Q: What does PBE give for Cr2F5 [C2/c]?
A: The max. atomic spin moment m_s is 3.646 μB.
In the lab, it shows an ordered moment of 2.66 μB (for Cr, 2 K, neutron powder diffraction).

Q: What does mBJ give for Al5As3P2 [R3m, rhombohedral]?
A: The electron effective mass m* is 0.36 mₑ.

Q: What does PBEsol give for GeSiSn2 [R3m, rhombohedral]?
A: The unit-cell edge length a is 4.278 angstrom, the c-axis length is 20.95 angstrom, the calculated density is 5.073 g/cc and the avg. NN distance r_NN is 2.608 angstrom.

Task: estimate the PET-OMat-S (machine-learned potential) result for NaNiSe2 [C2/c] (-2% biaxial strain in the (001) plane) (remark: doubtful: it relaxed to a cell whose proportions differ from the given one's by over 8%).
Answer: elastic strain energy 3.292 meV per atom and mean in-plane stress σ_∥ (positive = tensile) -1.279 GPa